Computed values

GaInN<sub>2</sub> (P-4m2), +1.2% [001] uniaxial strain by GLLB-SC -> calculated direct gap E<sub>g</sub>,dir 1.050 eV [expt.: In0.5Ga0.5N (alloy, wurtzite, P63mc): band gap 1.75 eV (film, 295 K, optical absorption)]
zinc blende beryllium telluride, +1% [111] uniaxial strain by GW (G0W0 from PBE) -> calculated direct gap E<sub>g</sub>,dir 4.500 eV [expt.: unstrained BeTe (zinc blende, F-43m): smallest direct gap 4.1 eV (300 K, optical reflection)]
β-carborundum, shear strain of +5.4% between the [001] and [110] directions by GFN1-xTB (tight binding) -> calculated direct gap E<sub>g</sub>,dir 3.589 eV [expt.: unstrained SiC (cubic, F-43m): smallest direct gap 6.0 eV (300 K)]
CuAu-ordered AlGaAs<sub>2</sub>, -3.6% [001] uniaxial strain by PW91+SOC -> calculated direct gap E<sub>g</sub>,dir 0.909 eV